Calculated properties

r²SCAN predicts that Ag2CuS4Sb in I-42m has a bulk modulus B_0 of 61 GPa.
the RPA on formation and cohesion (on r2SCAN's orbitals) gives CeIr2 in Fd-3m a formation energy E_f at the RPA level of -0.79 eV per atom.
r²SCAN gives CaGe2Rh2 in I4/mmm a magnetic moment of 0.0 μB per atom.
the RPA on formation and cohesion (on r2SCAN's orbitals) gives monoclinic As2Se3 in P21/c a RPA cohesive energy of 2.70 eV per atom and a formation energy E_f at the RPA level of -0.15 eV per atom. When it is measured, the formation enthalpy is -102.5 kJ/mol (monoclinic, 298.15 K). When As2Se3 (phase not stated) is measured, the cohesive energy is 2.93 eV per atom (heats of formation).
HSE06+D3 predicts that IrSbTe in P213 has a magnetic moment of 0.0 μB per atom.
HSE gives tetragonal P2Zn a calculated energy band gap of 2.2 eV. As measured, it has a band gap of 2.22 eV (4.2 K, indirect absorption edge).
AFQMC on cohesion (with the RPA's size correction) predicts that chalcopyrite As2SiZn in I-42d has an AFQMC cohesive energy of 3.27 eV per atom and a correlation fraction of the cohesive energy (E_coh^corr/E_coh) of 51.3 %.
r2SCAN+DMFT at 600 K, paramagnetic gives ZrMoN2 in Pnma a DMFT mass enhancement of 1.06, a Sommerfeld coefficient γ per formula unit from DMFT of 2.6 mJ/(mol K²), an equal-time local moment from DMFT of 1.674 Bohr magnetons, a local magnetic moment at long times in dynamical mean-field theory of 0.08 Bohr magnetons and a band gap of the paramagnetic state from DMFT of 0.0 eV.